DFT results

Calculations on Dy9Al5S21 in #146 with r2SCAN (remark: 4f moments left out) yield a magnetic moment per atom of 0.00 μB per atom.

Calculations on the (001) surface of LiTaSiO5 in P21/c with r2SCAN yield a γ_surf of 1.21 J m-2.

Calculations on CuV2O6 in P-1 with r2SCAN+U (remark: the magnetic order is undecided) yield a site magnetic moment (max.) of 0.71 Bohr magnetons, a Js of 0.11 T and an E(lowest non-FM order) − E(FM) of 0.0 meV per magnetic atom. When it is measured, the ordered moment is 0.7 μB (triclinic, for Cu, 0 K, powder neutron diffraction with NMR extrapolation).

Calculations on WAl in #129 with r2SCAN yield an average volume per atom of 15.3 Å³/atom.

With r2SCAN, we obtain for a (10-1)-oriented Bi5Ti2O12 surface in #12 a γ_surf of 0.32 J m-2.

Calculations on β-indium(II) selenide in #194 with rev-vdW-DF2 yield a calculated E_gap of 0.22 eV. Experiment gives it a band gap of 1.34 eV (12 K, photoluminescence).

Calculations on BiSbTe3 in R3m with r2SCAN+rVV10 yield an aa component of the lattice thermal conductivity tensor at room temperature (BTE with r2SCAN force constants) of 1.84 W/m-K, a lattice thermal conductivity along the b axis at room temperature (BTE, r2SCAN) of 1.84 W/m-K, a lattice contribution to the c-axis thermal conductivity at room temperature from Boltzmann transport theory at the r2SCAN level of 0.62 W/m-K, a phonon mean free path at 50% cumulative lattice thermal conductivity at room temperature (BTE, r2SCAN) of 20.9 nm, an average LTC at room temperature excluding isotope scattering, from r2SCAN Boltzmann transport calculations of 1.44 W/m-K and a τ_4ph⁻¹/τ_tot⁻¹ for heat-carrying modes (r2SCAN-BTE, T = 300 K) of 8.3 %. Measurements on BiSbTe3 (R-3m) find a thermal conductivity of 0.6 W/(m K) (single crystal, in the basal plane, 298 K, lattice part, p-type) and a thermal conductivity of 1 W/(m K) (lattice part, p-type).

With r2SCAN, we obtain for PdAuTe4 in #164 a magnetic moment per atom of 0.00 μB per atom.

With Boltzmann equation in r2SCAN, we obtain for BaZnTe2O7 in #40 a Wigner coherence term as a fraction of the total lattice thermal conductivity at room temperature (r2SCAN, Boltzmann transport) of 10.95 %, a ratio of maximum to minimum directional lattice thermal conductivity at room temperature from the Boltzmann transport equation with the r2SCAN functional of 2.64, a r2SCAN phonon thermal conductivity κph in the direction of poorest heat conduction at room temperature of 1.73 W/m-K, a mean relative phonon linewidth at room temperature (BTE, r2SCAN) of 2.50 % and a lattice thermal conductivity (κxx + κyy + κzz)/3 at room temperature (r2SCAN, BTE) of 3.22 W/m-K.

With r2SCAN, from the Fermi surface, we obtain for K2SnBi in Pbcm an average plasma frequency ωp of 2.14 eV.

Calculations on Mo2B3 in Cmcm with r2SCAN yield a current spin polarisation (positive for majority spin) of 0.00 %, a min. plasma freq. over all directions of 3.97 eV, a largest principal value of the plasma frequency tensor of 6.71 eV, a ρλ product of 8.8 10⁻¹⁶ Ω m², a product of bulk resistivity and mean free path along the most favourable axis of 6.6 10⁻¹⁶ Ω m² and a resistivity scaling figure of merit ρ0 × λ (worst axis) of 17.2 10⁻¹⁶ Ω m².

With r2SCAN, we obtain for C15 ScFe2 an intermediate-to-maximum principal plasma frequency ratio of 1, an α_sol (flat surface) of 42 %, a visible light transmission (VLT) at 10 nm film thickness of 22 %, a localized surface plasmon resonance quality factor −ε1/ε2 at 633 nm of 0.13, a 633 nm reflectivity of 61 % and a reflectance difference between polarizations at 633 nm of 0 points.

Calculations on a (0001) slab of Sb2S3 (diantimony trisulfide) in #166 with r2SCAN+rVV10 yield an ionization potential of 5.86 eV.

With r2SCAN, we obtain for a (02-21)-oriented Hf2MoAl3 surface in #166 a γ_surf of 2.01 J m-2.

Calculations on the (10-2) surface of KSbP2S6 in P21 with r2SCAN yield a γ_surf of 0.15 J m-2.

Calculations on MgCd2Se3 in #36 (temperature: 600, bands: hse06, carriers: electrons, doping: 19) with AMSET without the carriers' screening of phonons (r2SCAN's bands fitted to HSE06's, with spin-orbit coupling) yield an AMSET electron drift mobility at T = 600 K of 90 cm²/Vs, an electron drift mobility along the second-best axis at T = 600 K from AMSET of 92 cm²/Vs, a fraction of electron scattering due to polar phonons in the pure crystal at 600 K of 96 %, a polar optical phonon scattering rate of electrons in the pure crystal at 600 K of 107.7 per ps, a μn from AMSET at 600 K and 10¹⁹ electrons/cm³ of 71 cm²/Vs and an electrical conductivity at an electron concentration of 10¹⁹ cm⁻³ and 600 K (AMSET) of 113 S/cm.